C12H6Cl4 (C2/c): theory against experiment

### Volume
| source | value | notes |
|---|---|---|
| experiment | 13.50 Å³/atom | 296 K, diffraction |
| r2SCAN+rVV10 | 12.63 Å³/atom | calculated |